Computed values

| compound | space group | case | theory | remark | result | measured |
|---|---|---|---|---|---|---|
| CoCu(100) surface | C2/m | 16.2 Å thin film | MEAM (force field) | - | surface energy σ 1.38 J m-2 | - |
| WMo(010) surface | Cmme | 4.4 Å thin film | PBEsol | - | surface energy σ 3.21 J m-2 | - |
| Cs₄HfZrI₁₂ | R-3m | neutral iodine vacancy (V_I) (next to 1 Hf), 36-site supercell | PBEsol | doubtful | total magnetic moment per cell 1 μ_B | - |
| Zr₈C₃N₅ | Cmm2 | - | PBE | - | heat of formation -1.49 eV atom⁻¹ | - |
| InBSb₂ | P-4m2 | - | PBEsol | - | density of states N(E) averaged over approximately EF ± 0.4 eV 0.170 states/eV per atom | - |
| MgTiO₃ | - | 2D form | PBE | - | valence band maximum below the vacuum level 5.16 eV | - |
| SnSiO₄ | C222₁ | - | PBEsol | - | εs 5.5 | - |
| WMoS₂Se₂ | P3m1 | with +1.5% equibiaxial strain applied parallel to (0001) | PBE+D3(BJ) | - | computed width of the largest electronic gap close to EF 0.596 eV; computed HOMO-LUMO gap 0.596 eV | WMoS2Se2 (alloy, P63/mmc): optical gap = 1.74 eV (nanostructure, UV-Vis absorbance) |